First-principles data

With MACE-MPA-0 (machine-learned potential), we obtain for spinel ZnCr2O4 (biaxial ε∥ = -1.2%, (001) plane) (remark: not the ground state; without LO-TO splitting) a highest Γ-point phonon frequency of 621 cm⁻¹. Experimentally, unstrained ZnCr2O4 (cubic spinel, Fd-3m) has a highest zone-centre phonon of 688 cm⁻¹ (single crystal, 300 K, Raman scattering).
With MACE-MPA-0 (machine-learned potential), we obtain for FeCo2Ni (space group P4/mmm) (remark: without LO-TO splitting) a highest Γ-point phonon frequency of 239 cm⁻¹.
With SevenNet-0+D3(BJ) (machine-learned potential), we obtain for WMoS4 (space group No. 187) (at p = 1.5 GPa) (remark: without LO-TO splitting) a highest Γ-point phonon frequency of 435 cm⁻¹.
With PET-OMAD-S (machine-learned potential), we obtain for Cs2Au2Br3Cl3 (space group No. 42) (remark: without LO-TO splitting) a highest Γ-point phonon frequency of 329 cm⁻¹.
Calculations on fluorite-type NiSi2 (under +5.4% shear between [001] and [110]) with DFT-PBE (remark: without LO-TO splitting) yield a highest Γ-point phonon frequency of 335 cm⁻¹.
Calculations on CoAuCu2Zn4 (space group No. 47) with SevenNet-l3i5 (machine-learned potential) (remark: without LO-TO splitting) yield a highest Γ-point phonon frequency of 211 cm⁻¹.
Calculations on Zr4ZnGeC2 (space group No. 187) with SevenNet-0 (machine-learned potential) (remark: without LO-TO splitting) yield a highest Γ-point phonon frequency of 486 cm⁻¹.
Calculations on rock-salt GaN (space group No. 225) with GFN1-xTB (tight binding) (remark: without LO-TO splitting) yield a highest Γ-point phonon frequency of 93 cm⁻¹. Experiment gives GaN (F-43m) a highest zone-centre phonon of 552 cm⁻¹.
Calculations on MgCd3S2Te2 (space group No. 156) (in the MgZn3S2Te2 lattice) with PET-OMAD-S (machine-learned potential) (remark: without LO-TO splitting) yield a highest Γ-point phonon frequency of 401 cm⁻¹.
Calculations on MgScLuGe2 (space group No. 65) with SevenNet-l3i5 (machine-learned potential) (remark: without LO-TO splitting) yield a highest Γ-point phonon frequency of 225 cm⁻¹.
With DFT (LDA), we obtain for δ-WN (space group No. 187) (biaxial ε∥ = -0.75%, (0001) plane) (remark: without LO-TO splitting) a highest Γ-point phonon frequency of 513 cm⁻¹.
With SevenNet-l3i5 (machine-learned potential), we obtain for Pb2TiSiO6 (space group No. 123) (remark: without LO-TO splitting) a highest Γ-point phonon frequency of 715 cm⁻¹.
With DFT-PBEsol, we obtain for B27 TiSi (+0.5% uniaxial deformation along [010]) (remark: without LO-TO splitting) a highest Γ-point phonon frequency of 461 cm⁻¹.
Calculations on CO2-V with r²SCAN+D3(BJ)-ATM (remark: without LO-TO splitting) yield a highest Γ-point phonon frequency of 1114 cm⁻¹. In the lab, CO2 (alpha-CO2 (cubic), Pa-3) shows a highest zone-centre phonon of 2344 cm⁻¹ (film, 65 K, infrared transmission spectroscopy).
With MACE-MPA-0 (machine-learned potential), we obtain for Co2PBr (space group No. 187) (biaxial ε∥ = -1%, (0001) plane) (remark: without LO-TO splitting) a highest Γ-point phonon frequency of 270 cm⁻¹.
With DFT-r2SCAN, we obtain for LiIn3 (space group Pm-3m) (remark: without LO-TO splitting) a highest Γ-point phonon frequency of 217 cm⁻¹.
Calculations on tetradymite-type Sb2SeTe2 with rev-vdW-DF2 (remark: without LO-TO splitting) yield a highest Γ-point phonon frequency of 173 cm⁻¹. In the lab, it shows a highest zone-centre phonon of 168 cm⁻¹ (rhombohedral tetradymite-type, 300 K, polarised micro-Raman).
With PET-MAD-S 1.6 (machine-learned potential), we obtain for HgZnSTe (space group No. 160) (remark: without LO-TO splitting) a highest Γ-point phonon frequency of 288 cm⁻¹.
With DFT-PBEsol, we obtain for marcasite-type OsAs2 (biaxial ε∥ = +1.5%, (010) plane) (remark: without LO-TO splitting) a highest Γ-point phonon frequency of 317 cm⁻¹.
Calculations on a sheet of Sb2Te3 (-1.6% uniaxial strain along a shortest lattice vector) with DFT (LDA) (remark: without LO-TO splitting) yield a highest Γ-point phonon frequency of 186 cm⁻¹.
With DFT-PBE, we obtain for Na3ClI2 (space group No. 164) (biaxial ε∥ = -1.5%, (0001) plane) (remark: without LO-TO splitting) a highest Γ-point phonon frequency of 194 cm⁻¹.
Calculations on Ti2CdPb (space group No. 47) with r²SCAN+rVV10 (remark: without LO-TO splitting) yield a highest Γ-point phonon frequency of 231 cm⁻¹.
Calculations on NiNbO4 (space group No. 13) with CHGNet 0.3.0 (machine-learned potential) (remark: without LO-TO splitting) yield a highest Γ-point phonon frequency of 557 cm⁻¹.
With DFT-PBEsol, we obtain for RuNiSi2 (space group No. 4) (remark: without LO-TO splitting) a highest Γ-point phonon frequency of 441 cm⁻¹.
With PET-OMat-S+D3(BJ) (machine-learned potential), we obtain for B2NP (space group No. 38) (remark: without LO-TO splitting) a highest Γ-point phonon frequency of 1380 cm⁻¹.
Calculations on SnHgSeTe (space group No. 123) with PET-OMAD-S (machine-learned potential) (remark: without LO-TO splitting) yield a highest Γ-point phonon frequency of 145 cm⁻¹.
With MACE-MPA-0 (machine-learned potential), we obtain for MgZnO2 (space group P3m1) (+1.5% biaxial strain in the (0001) plane, other dimensions held) (remark: without LO-TO splitting) a highest Γ-point phonon frequency of 484 cm⁻¹.
Calculations on AlB2-type MgB2 (+4.5% axial strain along [1-100] at fixed cross-section) with PET-OMAD-S (machine-learned potential) (remark: without LO-TO splitting) yield a highest Γ-point phonon frequency of 742 cm⁻¹.
Calculations on ScInAl2O6 (space group No. 164) (at p = 9 GPa) with DFT-PBEsol (remark: without LO-TO splitting) yield a highest Γ-point phonon frequency of 823 cm⁻¹.
With DFT (LDA), we obtain for Sn3Al (space group P4/mmm) (remark: doubtful: it relaxed to a cell whose proportions differ from the given one's by over 8%; without LO-TO splitting) a highest Γ-point phonon frequency of 194 cm⁻¹.
Calculations on Fe3RuPtNi (space group P4mm) with SevenNet-l3i5 (machine-learned potential) (remark: not the ground state; without LO-TO splitting) yield a highest Γ-point phonon frequency of 375 cm⁻¹.
Calculations on GeSi7 (space group No. 6) (under +4.5% shear between [010] and [100]) with Tersoff (force field) (remark: without LO-TO splitting) yield a highest Γ-point phonon frequency of 535 cm⁻¹.